SCAN+rVV10 run on ZrS3 (P21/m) finished: mean electron mass = 0.74 electron masses
GGA-PBEsol run on HfTiFe3Sb2 (P1) finished: hole mass (harmonic mean over directions) = 0.779 m_e, energy relative to the R3m order = 20.34 meV/atom
HSE run on PbZrO3 (P21/m), -1.2% uniaxial strain along [010] finished: volume = 13.9 Å³ per atom [expt.: unstrained PbZrO3 (Pbam): volume 14.27 Å³/atom (100 K, diffraction)]
r2SCAN+D3(BJ) run on WCl6 (R-3), +4.5% shear strain between [1-100] and [11-20] (remark: doubtful) finished: hole mass (harmonic mean over directions) = 2.990 m_e
HSE06+D3 run on SiF4 (I-43m) finished: Poisson's ratio (Hill average) = 0.306
GGA-PBEsol run on Sc2Ag (I4/mmm) finished: volume = 21.1 Å³ per atom
vdW-DF2 run on Sb2STe2 (R-3m) (remark: doubtful: the gap is so narrow that the bands may be inverted) finished: hole mass (harmonic mean over directions) = 0.145 m_e
HSE run on Ba5Ga6 (P-6m2) (remark: without LO-TO splitting) finished: top optical phonon = 196 cm⁻¹